DFT results

compound, space group, case, theory, result, expt.
monoclinic PtSiS, P21/c, -, DFT (r2SCAN), average volume per atom 17 Å^3/atom, -
LiCN, Pnma, -, DFT (r2SCAN), static ε_r 3, -
orthorhombic YMoSbO6, Pca21, -, DFT-PBEsol, formation energy from the elements -2.3 eV per atom, -
PdAgH2, R-3m, no spin, DFT (r2SCAN), shear modulus G 17.7 GPa; elastic modulus 50.7 GPa, -
NaCl-type thorium monoarsenide, -, -, anisotropic Eliashberg theory in PBEsol, critical temperature within the anisotropic Migdal–Eliashberg formalism 0.0 K, -
orthorhombic Mg3Hg2In, Pmma, pH: 7, "a Pourbaix diagram (r²SCAN, with tabulated energies of ions and oxides)", "Pourbaix decomposition energy at pH 7 and 1.23 V 4.14 eV per atom; mole fraction of constituent elements other than O and H leached or evolved as gas at 1.23 V, pH 7 83 %; volume of O-bearing solid corrosion products normalized to the volume of material consumed (pH 7, 1.23 V) 0.5", -
monoclinic Na2LiBiO4, P2/c, -, DFT (r2SCAN), K_0 73 GPa, -
orthorhombic Mg2Cu, Pnma, -, DFT (LDA), average volume per atom 17 Å^3/atom, Mg2Cu (Fddd): volume = 18.22 Å³/atom (diffraction)